* orthorhombic YTaN<sub>2</sub>O [Pmc2<sub>1</sub>]: vdW-DF3-opt2 volume 13 Å³ per atom
* rhombohedral ScAl<sub>2</sub>CNO [R-3m], -3% uniaxial strain along [11-20]: SevenNet-l3i5+D3(BJ) (machine-learned potential) volume 11 Å³ per atom
* rhombohedral In<sub>3</sub>Al<sub>4</sub>P<sub>7</sub> [R3m]: PBEsol calculated smallest direct gap 1.653 eV
* monoclinic ordered Cs<sub>0.2</sub>K<sub>0.8</sub>H [C2/m], -0.5% biaxial strain in the (001) plane: r²SCAN longest distance from Cs to its first shell of neighbours 3.068 Å, strain normal to the (001) plane 0.262 %
* orthorhombic CdGe<sub>2</sub>SiP<sub>4</sub> [Fmm2]: HSE06 (remark: doubtful: it includes the strain energy of another functional's geometry) formation energy 0.0 eV per atom
* rhombohedral Ag<sub>3</sub>AuTeSe [R3]: M08-HX calculated smallest direct gap 4.107 eV
* orthorhombic CaMg<sub>3</sub>AsSe<sub>2</sub>Cl [Immm]: PBEsol electron effective mass 0.32 electron masses
* rhombohedral ordered Sc<sub>0.5</sub>Ga<sub>0.5</sub>N [R3m]: PBEsol (remark: without LO-TO splitting) highest zone-center phonon 688 cm⁻¹
* Y3C [Immm]: PET-OMat-S (machine-learned potential) formation energy -0.2 eV per atom
* rhombohedral LaAuGa<sub>2</sub> [R-3m], -3% biaxial strain in the (0001) plane: HSE06 lowest optical phonon at the zone centre (negative if imaginary) 75.38 cm⁻¹
* tetragonal CaRuZn<sub>2</sub> [P4/mmm]: SOGGA11 volume 19 Å³ per atom
* hexagonal TaWIr<sub>6</sub> [P-6m2]: HSE06 formation energy -0.6 eV per atom
* Th2As2Se [P-3m1]: SevenNet-0 (machine-learned potential) volume 28 Å³ per atom
* cubic YLi<sub>4</sub>Ag [F-43m]: r²SCAN (remark: without LO-TO splitting) highest zone-center phonon 531 cm⁻¹
* cubic ScTiMn<sub>4</sub> [F-43m], -2% biaxial strain in the (111) plane: PBEsol volume 13 Å³ per atom
* hexagonal BaHOI [P6<sub>3</sub>mc]: PBEsol electron effective mass 0.33 electron masses
* HfV2C2 [R-3m]: r²SCAN density of states within about 0.2 eV of the Fermi level 0.382 states/eV per atom, Drude plasma energy (mean over directions) 3.404 eV, Drude plasma energy (in the basal plane) 3.543 eV, Drude plasma energy (along c) 3.106 eV, resistivity times mean free path, ρλ (mean over directions) 19.00 10⁻¹⁶ Ω m², resistivity times mean free path, ρλ (in the basal plane) 17.87 10⁻¹⁶ Ω m²
* hexagonal Nd<sub>2</sub>AuZnSi<sub>2</sub> [P-6m2], at 4 GPa: LDA (VWN) magnetic moment 1.2 μB per atom
* In2GaAsSb2 [P3m1], -1.5% biaxial strain in the (0001) plane: SevenNet-0+D3(BJ) (machine-learned potential) volume 30 Å³ per atom
* tetragonal ordered PtS<sub>0.5</sub>Se<sub>0.5</sub> [P-4m2], -3% uniaxial strain along [110]: PBEsol lowest optical phonon at the zone centre (negative if imaginary) 95.98 cm⁻¹
* tetragonal ordered AlAs<sub>0.25</sub>Sb<sub>0.75</sub> [I-42m]: LDA calculated band gap 1.1 eV
* tetragonal AlP [P4<sub>2</sub>/mnm], +3% biaxial strain in the (100) plane: SG4 (remark: without LO-TO splitting) highest zone-center phonon 440 cm⁻¹
* monoclinic MgBiSe<sub>2</sub>Br [C2/m]: PBEsol electron effective mass 0.29 electron masses
* tetragonal Au<sub>2</sub>AgIn<sub>2</sub>Sn [P-4m2]: PBEsol bulk modulus 81 GPa
* hexagonal MoP [P-6m2], +1.5% shear strain between [0001] and [11-20]: HSE06 lowest optical phonon at the zone centre (negative if imaginary) 407.1 cm⁻¹
* SrCaAlNbO6 [F-43m]: HSE06 formation energy -3.1 eV per atom
* orthorhombic ordered Mg<sub>0.25</sub>Zn<sub>0.75</sub>Se<sub>0.25</sub>Te<sub>0.75</sub> [Pmm2]: PET-OMat-S (machine-learned potential) volume 29 Å³ per atom
* Cd3HgSSe3 [Amm2]: r²SCAN calculated band gap 0.6 eV
* sinoite (Si<sub>2</sub>N<sub>2</sub>O): r²SCAN lattice constant a 8.885 Å, lattice constant b 5.501 Å, lattice constant c 4.856 Å, density 2.804 g/cm³, mean distance to the nearest neighbour 1.663 Å; vs measured: a = 8.871, b = 5.491, c = 4.85 Å (diffraction, on the paper's own axes), density 2.81 g/cm³ (orthorhombic, theoretical (full) density)
* triclinic Ta<sub>4</sub>W<sub>4</sub>TiRu [P-1]: rev-vdW-DF2 density of states within about 0.4 eV of the Fermi level 0.657 states/eV per atom
* YPt5Te [P4/mmm]: HSE06 formation energy -0.8 eV per atom
* CaCu2Si2 [Fmmm]: PBEsol calculated band gap 0.0 eV